DFT results

Ga4NiRu2Y (R-3m) by PBEsol+DMFT → largest long-lived d-shell local moment in the paramagnetic state 0.096 μB, largest instantaneous d-shell magnetic moment 1.451 μB, m*/m_band 1.123
At2Ge (P63mc), using the SnAt2 cell parameters by HSE06 → theoretical direct band gap 2.121 eV
LaPb3Se4 (Cmmm) by r2SCAN → D_calc 7.469 g/cm^3, ⟨dNN⟩ 3.069 Å, a 8.331 Å, unit-cell edge length b 12.34 Å, length of lattice vector c 4.656 Å, average distance from the Pb site to its 6 nearest neighbors 3.126 Å
higher manganese silicide Mn4Si7, +0.8% uniaxial strain parallel to [001] by TM (remark: doubtful: the cell isn't fully relaxed) → theoretical direct band gap 0.919 eV [experiment: Mn4Si7 (P-4c2): smallest direct gap = 0.9 eV (film, optical absorption)]
C6H16Al2Cl4N2 (P-1), +0.5% uniaxial strain parallel to [010] by rVV10 → theoretical direct band gap 5.488 eV
S6Ta3W (R3), +0.8% uniaxial strain parallel to [11-20] by HSE06 → theoretical band gap Eg 0.00 eV
BrH3KN (P21) by PBEsol → heat of formation -0.86 eV atom⁻¹
NiO8Re2 (P-3), FM configuration by r2SCAN+rVV10 → net magnetic moment μ 0.18 Bohr magnetons per atom
AgAu2NiPd2 (P3m1), using the NiAgPd2In2 cell parameters by r2SCAN → average DOS within approximately ±0.2 eV of the Fermi level 0.474 states/eV per atom, spin polarisation of the electronic states near the Fermi level -49.62 %, largest local magnetic moment (spin contribution) 0.972 μB
Mo2S8Ti (C2/m) by HSE06 (remark: doubtful: it includes the strain energy of another functional's geometry) → heat of formation -0.40 eV atom⁻¹
Ag3Au8 (C2/m), +3% equibiaxial strain in (001) by HSE06 (remark: doubtful: the k-mesh, or the interpolation on it, may be too coarse) → average DOS within approximately ±0.4 eV of the Fermi level 0.220 states/eV per atom
alpha-CTa2 (P-3m1) by PBEsol → average DOS within approximately ±0.2 eV of the Fermi level 0.243 states/eV per atom